First-principles data

When monoclinic Na$_2$PbPuTe$_4$ [P2/m] is calculated with r²SCAN+rVV10, the total magnetic moment per atom is 0.00 μB per atom.
We ran DFT-r2SCAN on tetragonal MgCuGa$_5$ [P4/mmm] and found that its Im ε$_{inter}$ at ħω = 3 eV is 9.9 and its Im ε$_{inter}$ at ħω = 5 eV is 3.2.
We ran DFT-r2SCAN on rhombohedral V$_3$Fe$_2$Ga$_2$ [R-3m] and found that its number of electrons in occupied 3d states per V atom is 4.0, its DOS-weighted average of E − E$_F$ over occupied V 3d states is -1.92 eV, its number of electrons in occupied 3d states per Fe atom is 6.9, its DOS-weighted average of E − E$_F$ over occupied Fe 3d states is -2.50 eV, its number of electrons in occupied 4s states per Ga atom is 1.2 and its DOS-weighted average of E − E$_F$ over occupied Ga 4s states is -7.73 eV.
When rhombohedral AgCu(SO$_4$)$_2$ [R-3] is calculated with DFT-r2SCAN, the effective valence band density of states (300 K) is 4.9e+20 cm⁻³, the splitting between the top valence band and the next same-spin band is 0.00 eV and the energy spacing ΔE between the α- and β-spin valence-band tops is 0.06 eV.
When Sr3Pd2Ag7 [R-3m] is calculated with DFT-r2SCAN, the number of electrons in occupied 4d states per Pd atom is 9.6, the DOS-weighted average of E − E$_F$ over occupied Pd 4d states is -2.18 eV, the number of electrons in occupied 4d states per Ag atom is 9.9 and the DOS-weighted average of E − E$_F$ over occupied Ag 4d states is -5.00 eV.
We ran DFT-r2SCAN on orthorhombic CuAsSe [Pnma] and found that its EFG V$_{zz}$ (Cu) is 2.85 ×10²¹ V/m², its (V$_{xx}$ − V$_{yy}$)/V$_{zz}$ at the Cu site is 0.49, its absolute value of eQV_zz/h at the copper nucleus is 15.1 MHz, its highest nuclear quadrupole resonance frequency of copper is 7.87 MHz, its EFG V$_{zz}$ (As) is -17.5 ×10²¹ V/m² and its (V$_{xx}$ − V$_{yy}$)/V$_{zz}$ at the As site is 0.28.
We ran DFT-r2SCAN on hexagonal Y$_3$Ni$_2$In$_4$ [P-6] and found that its average Bader volume of Y is 16.5 Å³, its average Bader volume of Ni is 20.2 Å³ and its average Bader volume of In is 26.2 Å³.
We ran r²SCAN+rVV10 on monoclinic Na$_3$Er$_2$SbTe$_6$ [C2/m] and found that its average volume per atom is 30.8 Å³ per atom.
We ran DFT-HSE06 on orthorhombic Tl$_2$PdBr$_3$F [Amm2] and found that its calculated E$_g$ (direct) is 2.28 eV, its calculated electronic band gap E$_g$ with SOC included is 1.57 eV and its calculated direct gap E$_g$,dir with spin-orbit coupling included is 2.21 eV.
As measured, Nd2MoTe4O14 (P-1) has a volume of 15.83 Å³/atom (293 K, diffraction). When triclinic Nd$_2$MoTe$_4$O$_{14}$ [P-1] is calculated with DFT-r2SCAN, the average volume per atom is 16.1 Å³ per atom.
We ran DFT-r2SCAN on tetragonal Ti$_5$CrFe$_4$ [P4/mmm] and found that its average Bader volume of Ti is 9.7 Å³, its average Bader volume of Cr is 16.5 Å³ and its average Bader volume of Fe is 16.3 Å³.
We ran DFT-r2SCAN on HfCu2Zn4 [I4/mmm] and found that its incompressibility is 128 GPa.
We ran DFT-r2SCAN on tetragonal Pt$_5$PbSi [P4/mmm] and found that its number of electrons in occupied 3p states per Si atom is 2.8 and its DOS-weighted average of E − E$_F$ over occupied Si 3p states is -5.22 eV.
When orthorhombic LiTiMoO$_4$ [Cmcm] is calculated with r²SCAN+U, the electron m* (∥ b) is 2.8 m0, the electron mass parallel to the a-axis is 3.0 m0 and the c-axis electron effective mass is 12 m0.
In experiments on Sr2V2O7 (P-1), the band gap is 2.97 eV (powder, UV-visible absorption edge). When orthorhombic strontium pyrovanadate [Cmc2$_1$] is calculated with DFT-r2SCAN, the calculated VBM–CBM gap is 1.68 eV.
When tetragonal Sc$_2$TiN$_3$ [I4/mmm] is calculated with DFT-r2SCAN, the worst-axis resistivity scaling figure of merit ρ$_0$ × λ is 14.9 ×10⁻¹⁶ Ω m².
We ran r²SCAN+rVV10 on Hg2AuInS4 [I-42m] and found that its average Bader volume of Hg is 24.9 Å³, its average Bader volume of Au is 25.8 Å³, its average Bader volume of In is 19.2 Å³ and its average Bader volume of S is 25.8 Å³.
When tetragonal K$_3$TaO$_4$ [I-42m] is calculated with DFT-r2SCAN, the effective mass of electrons is 0.60 m0.
When monoclinic Na$_3$ErY$_2$S$_6$ [C2/m] is calculated with r²SCAN shifted to the HSE06 gap, the index of refraction at 589 nm for light polarized perpendicular to the ab-plane is 2.21, the refractive index along the a axis at 589 nm is 2.34 and the refractive index at 589 nm for light polarized along b is 2.34.
When La4Ti5Si4O22 [C2/m] is calculated with r²SCAN+U shifted to the HSE06 gap, the calculated excess of the optical onset over the energy gap is 0.10 eV, the direct absorption edge (α = 10 μm⁻¹) is 1.25 eV, the linear absorption coefficient (direct transitions, 589 nm) is 5.4 per μm and the maximum theoretical PV efficiency for a 0.5-micrometer-thick absorber (direct absorption only) is 29.3 %.
When rhombohedral CsTl$_2$InCl$_6$ [R-3] is calculated with r²SCAN+rVV10, the in-plane (ab) hole effective mass is 1.6 m0 and the hole eff. mass (c direction) is 4.4 m0.
We ran DFT-r2SCAN on Ba3Mg2Au4Ga2 [P-3m1] and found that its Im ε$_{inter}$ at ħω = 0.5 eV is 57, its Im ε$_{inter}$ at ħω = 0.75 eV is 31, its Im ε$_{inter}$ at ħω = 1 eV is 30, its Im ε$_{inter}$ at ħω = 1.25 eV is 25, its Im ε$_{inter}$ at ħω = 1.5 eV is 23 and its Im ε$_{inter}$ at ħω = 2 eV is 16.
When tetragonal LaRh$_2$Cu$_4$ [I4/mmm] is calculated with DFT-r2SCAN, the N(E$_F$) is 0.40 per eV per atom.
We ran r²SCAN+rVV10 on orthorhombic HfGeS$_4$ [Cmc2$_1$] and found that its effective mass of electrons is 0.68 m0.